Calculations on Mg3Al2Si3O12 [Ia-3d] with GGA-PBE yield a rigidity modulus μ of the isotropic aggregate of 81.7 GPa, an isotropic Young's modulus of 209 GPa, a Poisson coefficient ν in the isotropic approximation of 0.277, a C11 of 267 GPa, a C12 of 100 GPa and a C13 of 100 GPa. In the lab, it shows a shear modulus of 89 GPa (pyrope, garnet, single crystal, 298 K), a Poisson's ratio of 0.27 (pyrope, 298 K), a C11 of 296.2 GPa (garnet, Brillouin scattering) and a C12 of 117 GPa (pyrope, garnet, single crystal, 298 K).
Calculations on wurtzite AlN [P63mc] with AM05 yield an E_f of -1.36 eV per atom. In experiments on AlN (P63mc), the formation enthalpy is -318 kJ/mol (hexagonal, 298.15 K).
Calculations on rock-salt NaH with HSEsol yield a volume per atom of 13.6 Å³/atom. Experimentally, NaH (Fm-3m) has a volume of 14.53 Å³/atom (diffraction).
Calculations on alpha-CdSO4 [Pmn21] with GGA-PBEsol yield a unit-cell parameter a of 6.518 Å, a lattice parameter b of 4.737 Å and a c lattice constant of 4.769 Å. Experiment gives CdSO4 (Pmn21) a = 6.558, b = 4.698, c = 4.719 Å (diffraction, on the paper's own axes).